[PBE] rhombohedral Al2PAs (space group No. 160): lowest zone-center optical phonon frequency (negative if imaginary) = 90.31 cm^-1, orientationally averaged electronic relative permittivity εr,∞ = 8.793, isotropically averaged refractive index n(λ → ∞) = 2.965, optical anisotropy Δn (ne − no) = -0.002
[PBEsol] B1-MoN (space group Fm-3m): density of states within about 0.2 eV of the Fermi energy = 0.796 states/eV per atom, Fermi velocity averaged over the Fermi surface = 6.413 10⁵ m/s
[PBEsol] Mn2PF (space group R-3m), on the lattice of Ni2PF: average nearest-neighbor distance ⟨dNN⟩ = 2.245 Å, avg. NN distance at the Mn site (6 neighbors) = 2.255 Å
[PBE] cubic InNdBa2 (space group No. 225): atomic volume = 41.4 Å3/atom
[PBE] monoclinic Zn4S3Te (space group No. 8), (001) biaxial strain, ε = -3%: strain energy = 13.78 meV per atom, mean in-plane stress σ∥ (positive = tensile) = -3.386 GPa
[PET-OMat-S (machine-learned potential)] CsCl-type AuMg: atomic volume = 18.0 Å3/atom; vs experiment: volume = 17.31 Å³/atom (diffraction)
[HSE06] cubic strontium titanate, +2% uniaxial strain parallel to [110]: calculated bandgap = 3.26 eV; vs experiment: unstrained SrTiO3 (cubic perovskite, Pm-3m): band gap = 3.25 eV
[r2SCAN] Ga3AsSb2 (space group Imm2): formation enthalpy = -0.29 eV atom⁻¹
[PET-OMat-S (machine-learned potential)] trigonal GaAl4InN6 (space group No. 156) (remark: without LO-TO splitting): top zone-centre optical mode = 824 cm^-1
[vdW-DF-C09] hexagonal NbTaCN (space group No. 186): formation enthalpy = -1.12 eV atom⁻¹
[LDA] aluminum arsenide (AlAs): atomic volume = 22.3 Å3/atom; vs experiment: volume = 22.67 Å³/atom (diffraction)
[PBE] rutile nickel fluoride, (001) biaxial strain, ε = -1.6%: electron band mass = 2.13 m0